crystal  symmetry  system  method  remark  result  observed
tetragonal HgK₂Se₄Si  I4̄2m  -  HLE16  -  hole mass (harmonic mean over directions) 1.835 m_e  -
triclinic C₂₀H₁₄N₄  P1̄  under 6 GPa  rVV10  -  mean electron effective mass 1.31 m_e  -
rhombohedral ordered Sn₀.₅Ge₀.₅In₂Se₄  R3m  -  AM05  -  density of states within about 0.4 eV of the Fermi level 0.274 states/eV per atom  -
orthorhombic Co₅NiPt₄  Pmmm  -  GGA-PBEsol  -  density of states within about 0.2 eV of the Fermi level 1.140 states/eV per atom; spin polarisation near the Fermi level -64.24 %; largest spin moment on one atom 1.793 μB; magnetocrystalline anisotropy per volume (positive for an easy axis) 0.893 MJ/m³; orbital moment of the most magnetic element 0.064 μB; shear modulus (Hill average) 122.7 GPa  -
monoclinic Li₄LuSc₃Te₈  C2/m  -  HISS+SOC  -  mean electron effective mass 0.39 m_e  -
ScMnSe3  Pnma  -  HSE  -  net magnetic moment 0.8 μB/atom  -
orthorhombic ordered Ta₀.₅Nb₀.₅Mo  Pmmm  -  r²SCAN  -  volume 17 Å³/atom  -
triclinic O₁₁Sb₄Ta₂  P1̄  biaxially strained by +1.5% in the (001) plane  GGA-PBEsol  doubtful  mean electron effective mass 1.08 m_e  -
triclinic C₁₉H₁₅NO₆S₄  P1̄  under 0.5 GPa  rVV10  -  volume 10 Å³/atom  C19H15NO6S4 (P-1) at ambient pressure: volume 11.40 Å³/atom (300 K, diffraction)
Li5MnPt6  Immm  -  HSE12  not the ground state  volume 14 Å³/atom  -
monoclinic Ba₂GeSe₄  P2₁/m  biaxially strained by +3% in the (100) plane  DD-r2SCANH  -  calculated band gap 2.9 eV  -
monoclinic CaCl₄Sn  C2/m  -  r2SCAN+rVV10  -  volume 28 Å³/atom  -
rhombohedral ordered In₀.₇₅Ga₀.₂₅Te₀.₅Se₀.₅  R3m  biaxially strained by -2.4% in the (0001) plane  rev-vdW-DF2  -  volume 31 Å³/atom  -
rhombohedral CoNi₇  R3̄m  -  LDA  -  density of states within about 0.2 eV of the Fermi level 1.756 states/eV per atom; spin polarisation near the Fermi level -63.11 %; largest spin moment on one atom 1.793 μB  -
CoNiCu2  P-6m2  -  LDA  doubtful: it includes the strain energy of another functional's geometry  formation energy 0.1 eV/atom  -
LaYTa2O8  P2  -  HSE  -  calculated band gap 5.5 eV  -